Computed values

- SbNO (Cc, No. 9), -0.5% biaxial strain in the (001) plane: rev-vdW-DF2 cell volume per atom 19.6 Å³/atom
- ordered Sb1.5As2.5Ga (R3m, No. 160): LDA cell volume per atom 28.2 Å³/atom
- Y2Pd4AlGa3 (Amm2): vdW-DF3-opt2 cell volume per atom 18.2 Å³/atom
- AlN (F-43m, No. 216), -1% biaxial strain in the (001) plane: SCAN cell volume per atom 10.3 Å³/atom; vs lab value: unstrained AlN (P63mc): volume 10.43 Å³/atom (diffraction)
- BeZn3SeTeS2 (Pmm2, No. 25): vdW-DF3-opt2 cell volume per atom 20.9 Å³/atom
- Nb4CuGaC2 (P-6m2, No. 187): PBEsol cell volume per atom 13.9 Å³/atom
- OF2 (I4_1/amd, No. 141), at 1 GPa: PET-OMat-S+D3(BJ) (machine-learned potential) cell volume per atom 15.0 Å³/atom
- Ni2Si3 (P6_3/mmc, No. 194): PET-OMat-S (machine-learned potential) cell volume per atom 13.1 Å³/atom